First-principles data

Q: What does GGA-PBEsol give for the (100) facet of WSi2C3 (Imm2) (d_slab = 4.6 Å)?
A: The calculated band-gap energy is 0.0 eV.

Q: What does HSE give for MgPd2Zn (Immm)?
A: The calculated band-gap energy is 0.0 eV.

Q: What does r²SCAN give for the (110) surface of ZrCu2Ga (Fm-3m) (8.7 Å film)?
A: The calculated band-gap energy is 0.0 eV.

Task: estimate the HISS result for a (010) film of TiSiO4 (about 9 Å thick (on the ordered crystal's own axes), with Se for the outermost O) (remark: doubtful: the run may have ended in a false, metastable or unconverged electronic or spin state).
Answer: calculated band-gap energy 0.0 eV

Q: What does DFT-LDA give for the (010) surface of TaNiGe (Pnma) (7.5 Å film)?
A: The calculated band-gap energy is 0.0 eV.

Task: estimate the r²SCAN result for Co3CuAu4In4 (P2/m).
Answer: calculated band-gap energy 0.0 eV

Task: estimate the HISS result for Au5Ag2In3 (C2/c).
Answer: calculated band-gap energy 0.0 eV

Task: estimate the WC result for the (10-10) surface of Hf6PtP2 (P-62m) (19.0 Å film).
Answer: calculated band-gap energy 0.0 eV

Task: estimate the HSE12s result for La8Bi2AsP3Te2 (C2/m).
Answer: calculated band-gap energy 0.0 eV

Task: estimate the WC result for Ta4Mo (R-3m).
Answer: calculated band-gap energy 0.0 eV

Q: What does r²SCAN give for tetragonal Ru2Si3 (P-4c2)?
A: The calculated band-gap energy is 0.5 eV.
In experiments on Ru2Si3 (P-4c2), the band gap is 0.44 eV (high-temperature, thermal gap).

Q: What does HSE give for the (010) surface of La2CoAg (P21/m) (8.9 Å film)?
A: The calculated band-gap energy is 0.0 eV.

Q: What does WC give for the (100) facet of LuAu4 (I4/m) (d_slab = 9.9 Å)?
A: The calculated band-gap energy is 0.0 eV.

Task: estimate the optB86b-vdW result for the (010) surface of Pu (Fddd) (9.7 Å film).
Answer: calculated band-gap energy 0.0 eV
In experiments on bulk Pu (γ, orthorhombic, Fddd), the band gap is 0 eV (metallic, no gap).

Q: What does r²SCAN give for a thin (100)-oriented layer of Co3Pt2Ni4 (thickness ≈ 11 Å, indices referred to the ordered cell, Cu substituted for the outermost Ni)?
A: The calculated band-gap energy is 0.0 eV.

Task: estimate the HSEsol result for the (10-10) surface of V2W7 (P-3m1) (15.2 Å film).
Answer: calculated band-gap energy 0.0 eV

Q: What does rev-vdW-DF2 give for Mg6Pd2AlGa (Pmm2)?
A: The calculated band-gap energy is 0.0 eV.

Task: estimate the HSE result for the (010) facet of SnTiO3 (P21/m) (d_slab = 7.5 Å).
Answer: calculated band-gap energy 3.7 eV
In experiments on bulk SnTiO3 (R-3), the band gap is 1.82 eV (powder, diffuse reflectance).

Q: What does r²SCAN give for the (0001) facet of Fe6Ga (R-3m) (d_slab = 17.1 Å)?
A: The calculated band-gap energy is 0.0 eV.

Task: estimate the HSE result for the (001) facet of Au5Ag6Zn (Immm) (d_slab = 18.1 Å).
Answer: calculated band-gap energy 0.0 eV

Q: What does r²SCAN give for the (11-20) facet of Ag2Cu7 (P-31m) (d_slab = 6.8 Å)?
A: The calculated band-gap energy is 0.0 eV.

Task: estimate the HSE result for the (100) surface of CaZn2GaSi (I-4m2) (6.0 Å film).
Answer: calculated band-gap energy 0.0 eV

Task: estimate the HSE result for the (11-20) facet of MgLa3Al2 (P-3m1) (d_slab = 8.0 Å).
Answer: calculated band-gap energy 0.0 eV

Task: estimate the sX-LDA result for the (100) facet of SrO3 (Aea2) (d_slab = 11.7 Å).
Answer: calculated band-gap energy 4.5 eV

Q: What does HISS+SOC give for the (010) facet of Ca2CdSb2 (Pnma) (d_slab = 9.2 Å)?
A: The calculated band-gap energy is 1.0 eV.

Task: estimate the BEEF-vdW result for the (110) facet of TaWN2 (Cmc21) (d_slab = 12.2 Å).
Answer: calculated band-gap energy 0.0 eV

Q: What does GW (G0W0 from PBEsol) give for InAl3P4 (Cm)?
A: The calculated band-gap energy is 2.2 eV.

Task: estimate the HSE12s result for a thin (110)-oriented layer of Tl5BiTe4 (thickness ≈ 9 Å, indices referred to the ordered cell, Rb substituted for the outermost Tl).
Answer: calculated band-gap energy 1.3 eV

Q: What does r²SCAN give for MgScPt (P-62m)?
A: The calculated band-gap energy is 0.0 eV.

Q: What does HSE give for the (001) surface of MnIr2Ni6 (P-1) (10.8 Å film) (remark: not the ground state)?
A: The calculated band-gap energy is 0.0 eV.

Q: What does HSE give for BeGeP2 (Fdd2)?
A: The calculated band-gap energy is 1.6 eV.

Q: What does HSE give for the (11-20) facet of FrLuSe2 (R-3m) (d_slab = 6.2 Å)?
A: The calculated band-gap energy is 2.2 eV.